Computed values

cubic O₃SrTi, -2% uniaxial strain along [001] by DFT-PBEsol -> volume per atom 11.7 Å³ per atom; vs expt.: unstrained O3SrTi (Pm-3m): volume = 11.85 Å³/atom (diffraction)
Hg₅S₅SeZn (P2, #3) by DFT-PBEsol -> volume per atom 24.9 Å³ per atom